According to r²SCAN, V5B2Sb (space group I4/mcm) has an enthalpy of formation of -0.5 eV atom⁻¹.

At the r²SCAN level, silicon(IV) oxide (space group Cmc21) shows a D_calc of 1.95 g/cm^3, a decomposition energy ΔE_d (compound minus competing phases) of 13 meV per atom and an atomisation energy per atom of 6.46 eV atom⁻¹. Measurements on SiO2 (hexagonal) find a density of 2650 kg/m³ (298 K). Measurements on SiO2 (phase not stated) find a cohesive energy of 1864.9 kJ/mol (enthalpy of atomisation at 298 K).

According to PBE, Fe2CrGe (space group I4/mmm) has a net magnetic moment μ of 0.0 Bohr magnetons per atom.

According to r²SCAN+rVV10, Zn(OH)F (space group P63mc) has a D_calc of 4.47 g/cm^3, a decomposition energy ΔE_d (compound minus competing phases) of 38 meV per atom and an atomisation energy per atom of 3.75 eV atom⁻¹.

At the HSE06 level, TlBiCdTe3 (space group R3m) shows a calculated direct band gap of 1.14 eV.

At the r²SCAN level, LiMgH4 (space group P4/mmm) shows a net magnetic moment μ of 0.0 Bohr magnetons per atom.

According to r²SCAN+rVV10, TlRaO2Br (space group P4mm) has a D_calc of 7.25 g/cm^3, a decomposition energy ΔE_d (compound minus competing phases) of 160 meV per atom, an atomisation energy per atom of 3.85 eV atom⁻¹ and a DOS at the Fermi level of 0.09 per eV per atom.

At the r²SCAN+rVV10 level, CaRh5As3 (space group Cmcm) shows a net magnetic moment μ of 0.0 Bohr magnetons per atom.

At the r²SCAN level, Lu2O3 (space group P-4m2) shows a cell volume per atom of 15 Å³/atom. Measurements on Lu2O3 (I213) find a volume of 14.02 Å³/atom (diffraction).

According to r²SCAN, Ti5SiAs2 (space group Cmcm) has a net magnetic moment μ of 0.0 Bohr magnetons per atom.

According to r²SCAN+rVV10, HgAu2S2 (space group C2/m) has a D_calc of 9.16 g/cm^3, a decomposition energy ΔE_d (compound minus competing phases) of -10 meV per atom and an atomisation energy per atom of 3.04 eV atom⁻¹.

At the r²SCAN level, Li2AuBi (space group Cmcm) shows a net magnetic moment μ of 0.0 Bohr magnetons per atom.